DFT results

Crystal, Symmetry, Case, Method, Remark, Result, experimental value
Ca₂ZnGe₂O₇, P4̄2₁m, -, DFT-r2SCAN, -, lattice constant a 7.972 Å; lattice constant c 5.166 Å; density 4.074 g/cm³; mean distance to the nearest neighbour 1.873 Å, "a = 7.95, c = 5.186 Å (diffraction)"
CGeSi, P3̄m1, -, DFT-r2SCAN, -, density of states within about 0.2 eV of the Fermi level 0.153 states/eV per atom, -
AsTe, Fm3̄m, -, SCAN, -, density of states within about 0.2 eV of the Fermi level 0.481 states/eV per atom; mean Fermi velocity 16.28 10⁵ m/s, -
SnPtS₃Te, P3m1, -, rev-vdW-DF2, -, bulk modulus 34 GPa, -
NiPtO4, P-3m1, -1% uniaxial strain along [0001], TM, -, computed band gap 0.28 eV, -
HgZn3SeTe3, Amm2, -, DFT-r2SCAN, -, volume 28.7 Å³/atom, -
SrAg₂SnS₃Se, P1, -, MN15, -, computed band gap 2.56 eV, -
CrV3C2N2, P-6m2, -, rMGGAC, "doubtful: the run may have ended in a false, metastable or unconverged electronic or spin state", density of states within about 0.2 eV of the Fermi level 0.609 states/eV per atom; spin polarisation near the Fermi level -21.13 %; largest spin moment on one atom 0.436 μB, -